First-principles data

PET-OMat-S (machine-learned potential) gives Fe₅B₂Ge (I4/mcm) (remark: without LO-TO splitting) a top optical phonon of 590 cm⁻¹.

PET-MAD-S 1.6 (machine-learned potential) gives SnSi5 (P3m1) (remark: without LO-TO splitting) a top optical phonon of 494 cm⁻¹.

DFT (PBE) predicts that IrSe₂ (iridium diselenide) (Pa3̄) (remark: without LO-TO splitting) has a top optical phonon of 225 cm⁻¹.

DFT (LDA) gives Ni3Sb (P63/mmc) (remark: without LO-TO splitting) a top optical phonon of 276 cm⁻¹.

WC gives γ-titanium monohydride (P4₂/mmc) (-1.2% biaxial strain parallel to (001)) (remark: without LO-TO splitting) a top optical phonon of 1487 cm⁻¹.

GFN1-xTB (tight binding) predicts that cubic boron arsenide (F4̄3m) (-0.8% biaxial strain parallel to (001)) (remark: without LO-TO splitting) has a top optical phonon of 714 cm⁻¹. When unstrained BAs (zinc blende, F-43m) is measured, the highest zone-centre phonon is 698 cm⁻¹ (single crystal, 294 K, Raman spectroscopy).

PET-OMat-S (machine-learned potential) predicts that BaSr₂Mn₃O₉ (P3̄m1) (remark: not the ground state; without LO-TO splitting) has a top optical phonon of 515 cm⁻¹.

DFT (PBE) predicts that ScTlSe₂ (R3̄m) (-3.6% axial strain in the [0001] direction) (remark: without LO-TO splitting) has a top optical phonon of 251 cm⁻¹.

MACE-MPA-0 (machine-learned potential) gives NbPt2 (Immm) (on the lattice of VPt2) (remark: without LO-TO splitting) a top optical phonon of 234 cm⁻¹.

DFT (PBEsol) predicts that ZnSe (zinc selenide) (-1.5% biaxial strain parallel to (110)) (remark: without LO-TO splitting) has a top optical phonon of 219 cm⁻¹. In the lab, unstrained ZnSe (zinc blende, F-43m) shows a highest zone-centre phonon of 205 cm⁻¹ (powder, 300 K, Raman scattering).

PET-OMAD-S (machine-learned potential) gives BiInS₃ (R3c) (remark: without LO-TO splitting) a top optical phonon of 302 cm⁻¹.

MACE-MPA-0 (machine-learned potential) predicts that In₂GaAlSb₄ (Pmm2) (remark: without LO-TO splitting) has a top optical phonon of 278 cm⁻¹.

PBE+D3(BJ) gives Al₄TeSe₂S (P3m1) (remark: without LO-TO splitting) a top optical phonon of 461 cm⁻¹.

DFT (PBE) gives Ag₂CO₃ (silver carbonate) (C2/m) (lattice parameters set to Na₂CO₃ values) (remark: without LO-TO splitting) a top optical phonon of 1376 cm⁻¹.

DFT (PBE) predicts that A7 antimony (+1.2% biaxial strain parallel to (0001)) (remark: without LO-TO splitting) has a top optical phonon of 140 cm⁻¹. In experiments on unstrained Sb (R-3m), the highest zone-centre phonon is 150.8 cm⁻¹ (single crystal, 290 K, femtosecond pump-probe reflectivity).

MACE-MPA-0 (machine-learned potential) predicts that GdScSi₄ (I4̄m2) (remark: without LO-TO splitting) has a top optical phonon of 467 cm⁻¹.

DFT (PBEsol) gives InGaAlSb₃ (P6₃mc) (remark: without LO-TO splitting) a top optical phonon of 310 cm⁻¹.

PET-MAD-S 1.6 (machine-learned potential) gives Cd₄SSeTe₂ (Pm) (remark: without LO-TO splitting) a top optical phonon of 251 cm⁻¹.

DFT (PBE) predicts that TaAl (P4/mmm) (-1% axial strain in the [001] direction) (remark: without LO-TO splitting) has a top optical phonon of 302 cm⁻¹.

PET-OMAD-S+D3(BJ) (machine-learned potential) predicts that ordered ZnSe₀.₂₅Te₀.₇₅ (Pmm2) (remark: without LO-TO splitting) has a top optical phonon of 220 cm⁻¹.

PET-OMat-S (machine-learned potential) gives Ti₂Pt₂AlP (R3m) (remark: without LO-TO splitting) a top optical phonon of 320 cm⁻¹.

PET-OMAD-S (machine-learned potential) gives Pb6SSe2Te3 (C2) (remark: without LO-TO splitting) a top optical phonon of 146 cm⁻¹.

DFT (r2SCAN) predicts that calcite-type VBO3 (R-3c) (remark: without LO-TO splitting) has a top optical phonon of 1193 cm⁻¹.

DFT (PBE) gives theta-tantalum nitride (+1% biaxial strain parallel to (0001), zero out-of-plane strain) (remark: without LO-TO splitting) a top optical phonon of 513 cm⁻¹.